First-principles data

With r2SCAN, at 300 K with vibrations, we obtain for tetragonal LaC2 (I4/mmm) a mean atomic volume at T = 300 K (r²SCAN, lattice vibrations included) of 17.33 Å3/atom. As measured, LaC2 (I4/mmm) has a volume of 16.95 Å³/atom (diffraction). Calculations on orthorhombic Ni₂MnGe₃ (Pnma, #62) with r2SCAN, at 300 K with vibrations yield a mean atomic volume at T = 300 K (r²SCAN, lattice vibrations included) of 14.22 Å3/atom. Calculations on orthorhombic NiFe₂ (Cmcm, #63) with r2SCAN, at 300 K with vibrations yield a mean atomic volume at T = 300 K (r²SCAN, lattice vibrations included) of 11.69 Å3/atom. With r2SCAN, at 300 K with vibrations, we obtain for Tm2BeB3C2 (Pmc21) a mean atomic volume at T = 300 K (r²SCAN, lattice vibrations included) of 10.79 Å3/atom. Calculations on rhombohedral Pt₃Ca₂O₈ (R-3m, #166) with r2SCAN, at 300 K with vibrations yield a mean atomic volume at T = 300 K (r²SCAN, lattice vibrations included) of 13.32 Å3/atom. Measurements on Pt3Ca2O8 (R-3m) find a volume of 13.13 Å³/atom (diffraction). With r2SCAN, at 300 K with vibrations, we obtain for Ca3ZnAl6O13 (R3m) a mean atomic volume at T = 300 K (r²SCAN, lattice vibrations included) of 14.20 Å3/atom. With r2SCAN, at 300 K with vibrations, we obtain for Mg4CdS5 (I4/m) a mean atomic volume at T = 300 K (r²SCAN, lattice vibrations included) of 18.53 Å3/atom. Calculations on Li3Cu2Zn4 (P-3m1) with r2SCAN, at 300 K with vibrations yield a mean atomic volume at T = 300 K (r²SCAN, lattice vibrations included) of 13.33 Å3/atom. Calculations on Li4RuGa2 (R-3m) with r2SCAN, at 300 K with vibrations yield a mean atomic volume at T = 300 K (r²SCAN, lattice vibrations included) of 15.04 Å3/atom. Calculations on cubic Cu₃Dy₃Sb₄ (I-43d, #220) with r2SCAN, at 300 K with vibrations yield a mean atomic volume at T = 300 K (r²SCAN, lattice vibrations included) of 21.97 Å3/atom. Calculations on Cu3As (I-43d) with r2SCAN, at 300 K with vibrations yield a mean atomic volume at T = 300 K (r²SCAN, lattice vibrations included) of 13.95 Å3/atom. As measured, it has a volume of 13.91 Å³/atom (diffraction). Calculations on cubic TiMn₂Si (Fm-3m, #225) with r2SCAN, at 300 K with vibrations yield a mean atomic volume at T = 300 K (r²SCAN, lattice vibrations included) of 12.03 Å3/atom. With r2SCAN, at 300 K with vibrations, we obtain for monoclinic Sn₄Ca₃SrO₁₂ (Pm, #6) a mean atomic volume at T = 300 K (r²SCAN, lattice vibrations included) of 12.76 Å3/atom. With r2SCAN+rVV10, at 300 K with vibrations, we obtain for orthorhombic ordered In₀.₂Al₀.₈N (Cmc2₁, #36) a mean atomic volume at T = 300 K (r²SCAN, lattice vibrations included) of 11.32 Å3/atom. Calculations on hexagonal ZrHf₂O₃ (P-62m, #189) with r2SCAN, at 300 K with vibrations yield a mean atomic volume at T = 300 K (r²SCAN, lattice vibrations included) of 12.65 Å3/atom. Calculations on GaTi3N2 (P63/mmc) with r2SCAN, at 300 K with vibrations yield a mean atomic volume at T = 300 K (r²SCAN, lattice vibrations included) of 11.88 Å3/atom. Calculations on orthorhombic Zr₄YN₆ (Cmcm, #63) with r2SCAN, at 300 K with vibrations yield a mean atomic volume at T = 300 K (r²SCAN, lattice vibrations included) of 12.88 Å3/atom. Calculations on orthorhombic MnGeO₄ (Cmmm, #65) with r2SCAN, at 300 K with vibrations yield a mean atomic volume at T = 300 K (r²SCAN, lattice vibrations included) of 9.36 Å3/atom. With r2SCAN, at 300 K with vibrations, we obtain for monoclinic LiN₃ (C2/m, #12) a mean atomic volume at T = 300 K (r²SCAN, lattice vibrations included) of 11.27 Å3/atom. With r2SCAN, at 300 K with vibrations, we obtain for orthorhombic NiCaO₃ (Cmcm, #63) a mean atomic volume at T = 300 K (r²SCAN, lattice vibrations included) of 10.08 Å3/atom. Calculations on GdCo2 (Fd-3m) with r2SCAN, at 300 K with vibrations yield a mean atomic volume at T = 300 K (r²SCAN, lattice vibrations included) of 15.86 Å3/atom. Calculations on ThOs2P2 (Pnma) with r2SCAN, at 300 K with vibrations yield a mean atomic volume at T = 300 K (r²SCAN, lattice vibrations included) of 16.71 Å3/atom. With r2SCAN, at 300 K with vibrations, we obtain for monoclinic WCaN₂ (P2₁/m, #11) a mean atomic volume at T = 300 K (r²SCAN, lattice vibrations included) of 11.65 Å3/atom. With r2SCAN, at 300 K with vibrations, we obtain for orthorhombic GaAsO₄ (Cmmm, #65) a mean atomic volume at T = 300 K (r²SCAN, lattice vibrations included) of 9.66 Å3/atom. Experimentally, GaAsO4 (P3121) has a volume of 13.61 Å³/atom (173 K, diffraction). Calculations on hexagonal ZnCu₃Mg₂ (P6₃/mmc, #194) with r2SCAN, at 300 K with vibrations yield a mean atomic volume at T = 300 K (r²SCAN, lattice vibrations included) of 14.64 Å3/atom. Calculations on rhombohedral Hf₂B₂N (R-3m, #166) with r2SCAN, at 300 K with vibrations yield a mean atomic volume at T = 300 K (r²SCAN, lattice vibrations included) of 10.72 Å3/atom. Calculations on orthorhombic CoReTb (Imma, #74) with r2SCAN, at 300 K with vibrations yield a mean atomic volume at T = 300 K (r²SCAN, lattice vibrations included) of 17.41 Å3/atom. With r2SCAN, at 300 K with vibrations, we obtain for orthorhombic CoYC (Pmmm, #47) a mean atomic volume at T = 300 K (r²SCAN, lattice vibrations included) of 15.42 Å3/atom. Calculations on rhombohedral RhOs₇Si₈ (R3, #146) with r2SCAN, at 300 K with vibrations yield a mean atomic volume at T = 300 K (r²SCAN, lattice vibrations included) of 13.49 Å3/atom. Calculations on monoclinic MoLaBO₆ (P2₁, #4) with r2SCAN, at 300 K with vibrations yield a mean atomic volume at T = 300 K (r²SCAN, lattice vibrations included) of 13.00 Å3/atom. Experimentally, MoLaBO6 (P21) has a volume of 12.79 Å³/atom (293 K, diffraction). Calculations on tetragonal IrTiSbO₆ (P4₂nm, #102) with r2SCAN, at 300 K with vibrations yield a mean atomic volume at T = 300 K (r²SCAN, lattice vibrations included) of 11.13 Å3/atom. Calculations on MgCu2Zn (Fm-3m) with r2SCAN, at 300 K with vibrations yield a mean atomic volume at T = 300 K (r²SCAN, lattice vibrations included) of 13.82 Å3/atom.